Simulation summary

When Rb₂AsPSe₆ (space group Imm2) is calculated with PBEsol+D3(BJ) (remark: doubtful: it relaxed to a cell whose proportions differ from the given one's by over 8%), the volume is 27 Å3/atom.
We ran LAK on D022 Pd₃In (+2.25% strain applied along the [110] axis) and found that its electronic density of states near the Fermi level (within about 0.2 eV) is 0.328 states/eV per atom and its average vF is 7.917 10⁵ m/s.
We ran BLYP on IrCu (space group P4mm) and found that its E_form is 0.1 eV per atom.
When EuAgSF (space group P4/nmm) is calculated with SevenNet-0 (machine-learned potential), the volume is 19 Å3/atom.
We ran LDA on ordered In₀.₆₂₅Ga₀.₃₇₅N (space group Cm) (remark: doubtful: it includes the strain energy of another functional's geometry) and found that its E_form is -0.5 eV per atom.
When Pd2Cd5Au (space group Cmmm) is calculated with r²SCAN, the average bond length from Cd to its 12 closest atoms is 2.956 angstrom.
When Ag₂VPO₆ (space group C2/m) is calculated with r²SCAN, the mean high-frequency relative permittivity is 4.592 and the static refractive index n(0) averaged over directions is 2.143.
When VRhZn (space group P4/nmm) (under biaxial strain of -3% in the (001) plane, other dimensions fixed) is calculated with HSE06, the computed bandgap energy is 0.0 eV.
When ordered Mg₀.₄Hg₀.₂Zn₀.₄O (space group R3m) (at 12 gigapascals) is calculated with optPBE-vdW, the volume is 12 Å3/atom.
We ran r²SCAN on fluorite-type PtIn₂ (+1.5% strain applied along the [110] axis) and found that its volumetric mass density is 10.68 g/cm^3, its mean nearest-neighbour distance is 2.769 angstrom, its minimum first-shell coordination distance d_min of In is 2.769 angstrom, its largest In–ligand distance in the first coordination shell is 2.788 angstrom and its avg. transverse strain εT is -0.524 %. In experiments on unstrained PtIn2 (damiaoite, Fm-3m), the density is 10.94 g/cm³ (given as specific gravity).
When Au2CuZn (space group P4/mmm) is calculated with MACE-MPA-0 (machine-learned potential) (remark: doubtful: it relaxed to a cell whose proportions differ from the given one's by over 8%), the E_form is -0.1 eV per atom.
When ordered MgZn₀.₅Cd₀.₅PtO₄ (space group Imm2) (+0.5% strain applied along the [010] axis) is calculated with PBEsol, the computed bandgap energy is 0.9 eV.
We ran SevenNet-0 (machine-learned potential) on Sc₂Ag₄Cu₂B (space group I4/mmm) and found that its lowest Γ-point phonon frequency excluding acoustic modes (imaginary reported as negative) is -33.83 cm⁻¹.
When CO2 (space group C2) (-1% biaxial strain in the (001) plane) is calculated with PBEsol (remark: without LO-TO splitting), the top zone-centre optical mode is 1304 cm⁻¹. In experiments on CO2 (alpha-CO2 (cubic), Pa-3), the highest zone-centre phonon is 2344 cm⁻¹ (film, 65 K, infrared transmission spectroscopy).
We ran PBEsol on MgGeAs₂ (space group Pna2₁) and found that its electron effective mass is 0.08 m0.
When PbAg₂SiSTe₃ (space group Cm) is calculated with r2SCAN+rVV10, the computed bandgap energy is 0.8 eV.
When C11b Cr₂Al (space group I4/mmm) ((110) biaxial strain, ε = +1.6%) is calculated with TM, the volume is 12 Å3/atom.
When Ca7MgSeSTe6 (space group Pm) is calculated with r²SCAN, the volume is 37 Å3/atom.
When RbLi₂F₃ (space group I4/mmm) is calculated with r²SCAN, the E_form is -3.1 eV per atom.
We ran TM on Ti₃WAu₂ (space group P4/mmm) (remark: doubtful) and found that its maximum spin magnetic moment on a single atom is 0.715 Bohr magnetons.
When PtNi₃ (space group R3̄m) is calculated with HSE06, the net magnetic moment μ is 0.8 Bohr magnetons per atom. In experiments on Ni0.75Pt0.25 (alloy), the saturation moment per atom is 0.44 μB.
We ran r²SCAN on BeCdSe2 (space group P-4m2) (-0.5% biaxial strain in the (001) plane) and found that its strain along the (001) plane normal is 0.510 %.
When defect stannite ZnGa₂Se₄ is calculated with PBEsol, the volume is 23 Å3/atom.
We ran r2SCAN0 on rutile SnO₂ (at 4.5 gigapascals) and found that its volume is 12 Å3/atom. As measured, SnO2 (P42/mnm) at ambient pressure has a volume of 11.92 Å³/atom (diffraction).
We ran r2SCAN+D3(BJ)-ATM+SOC on Cu₂SbPS₈ (space group C2) and found that its E_form is -0.2 eV per atom.
We ran PBEsol on WRuCoNi (space group Pmmm) and found that its volume is 12 Å3/atom.
When ordered AlSCl₀.₅Br₀.₅ (space group Cm) ((010) biaxial strain, ε = +2.4%) is calculated with r2SCAN+D3(BJ), the strain energy is 2.294 meV per atom and the mean in-plane stress σ∥ (positive = tensile) is 0.558 GPa.
We ran MACE-MPA-0 (machine-learned potential) on Sr4Ir2Pt2CN3 (space group Fmmm) and found that its E_form is -0.5 eV per atom.
We ran rSCAN on LiTaPtZn (space group F-43m) and found that its volume is 14 Å3/atom.
When CrCu₅ (space group Cmmm) is calculated with r²SCAN (remark: not the ground state), the net magnetic moment μ is 0.7 Bohr magnetons per atom.
When anatase TiO₂ (space group I4₁/amd) ((100) biaxial strain, ε = -1%) is calculated with PBEsol, the computed smallest direct gap is 2.417 eV. Measurements on unstrained TiO2 (anatase, I41/amd) find a smallest direct gap of 3.5 eV.
When ordered Sr₀.₅Ca₀.₅PbTe₀.₅Se₀.₅S (space group Pm) is calculated with r²SCAN, the harmonic average of the effective mass of holes over crystal directions is 0.406 m0, the maximum zone-centre vibrational frequency of the computational cell is 214.4 cm⁻¹ and the mixing energy relative to SrCaPb₂TeS₃ and SrCaPb₂TeSe₃ in the Pm structure is -9.064 meV per atom.